Simulation summary

* Al6 Ga6 Li1 Tb4 [Im-3m]: PBEsol, at 300 K with vibrations V(300 K) from PBEsol including phonons 18.74 Å3/atom
* Co1 O2 [Pnnm]: PBEsol, at 300 K with vibrations V(300 K) from PBEsol including phonons 8.47 Å3/atom [experiment: Co1 O2 (Cm): volume = 10.12 Å³/atom (diffraction)]